orthorhombic NbNi (Pmma) / TM / formation enthalpy -0.14 eV atom⁻¹; vs measured: Nb6.5Ni6.5 (alloy, R-3m): formation enthalpy -0.2342 eV/atom (calorimetry)
fergusonite lutetium orthoniobate / HSE06 hybrid DFT / V/N 11.9 A^3/atom